C6H6O8N4F4 (P21/c): calculated and measured properties

Volume: calculated: r²SCAN+rVV10 9.77 Å³/atom | expt.: 10.50 Å³/atom (293 K, diffraction)